| Compound | Space group | Theory | Cell volume per atom [A^3/atom] | observed |
|---|---|---|---|---|
| Nb3W2Si3C | P63/mcm | r2SCAN+rVV10 | 14.0 | - |
| As2CuF2GaLa4 | P-6m2 | r2SCAN | 23.6 | - |
| Lu2N3Zr | P63/mmc | r2SCAN | 12.8 | - |
| LaN3Zn3 | P63/mmc | r2SCAN | 13.3 | - |
| FO5PTeZn | P21 | r2SCAN+D4 | 12.2 | - |
| Co5Ni3Te16 | P2/m | r2SCAN | 22.7 | - |
| ordered Mg0.875Cd0.0625Zn0.0625O | P4/mmm | r2SCAN | 9.6 | - |
| Al6O13Sr4 | I-43m | r2SCAN+rVV10 | 16.1 | - |
| GdO16ReZr6 | I422 | r2SCAN | 11.2 | - |
| Mg2S4Sn | Fd-3m | r2SCAN+rVV10 | 21.0 | - |
| Ag8Ga6Mg16PbS32Zn | P-42m | r2SCANh | 22.3 | - |
| rubidium hexafluorotitanate(IV) | P-3m1 | r2SCAN+U+rVV10 | 15.5 | - |
| BaO6SrTaY | Pc | r2SCAN | 14.6 | - |
| BiYZr | I4/mmm | r2SCAN+rVV10 | 26.3 | - |
| IrNbTa | I4mm | r2SCAN | 16.8 | - |
| FeO16Sn3Ti4 | C2/m | r2SCAN+U | 11.1 | - |
| BaHfN5Ti3 | Cmcm | r2SCAN | 13.1 | - |
| Ag10Pt5Sn | R-3m | r2SCAN | 16.7 | - |
| ordered HgTe0.5Se0.5 | Pmn21 | r2SCAN+rVV10 | 29.8 | - |
| NiTe2Zr | P3m1 | r2SCAN | 23.7 | - |
| CsAg2I3 | Pnma | PBE0 | 42.9 | volume = 39.52 Å³/atom (diffraction) |
| B2MgNi3 | P6222 | r2SCAN | 9.8 | - |
| SrMgB2O5 | P21 | r2SCAN | 10.8 | - |
| GeLi2Se3 | Cmc21 | r2SCAN+rVV10 | 23.7 | - |